{"compound": "Al3GaP2Sb2 (11-20)", "space_group": "R3m", "system": "8.3 Å thick layer", "method": "PET-OMAD-S (machine-learned potential)", "surface formation energy [J/m2]": 0.59}
{"compound": "ordered Cd0.5Mg0.5Te", "space_group": "P3m1", "system": "neutral cadmium vacancy (V_Cd), 36-atom supercell, referenced to the pure elements", "method": "r2SCAN+D3(BJ)-ATM", "remark": "doubtful: it includes the strain energy of another functional's geometry", "E_f [eV]": 3.22}
{"compound": "AsSiTa (100)", "space_group": "P4/nmm", "system": "8.7 Å thick layer", "method": "PBEsol", "surface formation energy [J/m2]": 2.13}
{"compound": "FeGaMnPt (110)", "space_group": "F-43m", "system": "6.3 Å thick layer", "method": "PBEsol", "average DOS within approximately ±0.2 eV of the Fermi level [states/eV per atom]": 1.173, "spin polarization near the Fermi level [%]": -60.77, "largest atomic spin magnetic moment [μ_B]": 3.863}
{"compound": "LaH2 (lanthanum dihydride)", "system": "(111) film, with a thickness of about 10 Å", "method": "PBE", "work function φ [eV]": 2.36}
{"compound": "HfTiS2Se2", "space_group": "P2/m", "method": "PBE+D3(BJ)", "V/N [Å^3/atom]": 21.2}
{"compound": "Ge4InLa4Sn", "space_group": "P4/m", "method": "PBE", "average DOS within approximately ±0.4 eV of the Fermi level [states/eV per atom]": 0.484}
{"compound": "2H-tungsten disulphide", "space_group": "P63/mmc", "system": "sheet, thickness 1 layer", "method": "HSE06@PBE", "electron affinity (EA) [eV]": 3.45, "measured": "WS2 (R3m): electron affinity 3.62 eV (film, 1 layer, inverse photoemission with UPS)"}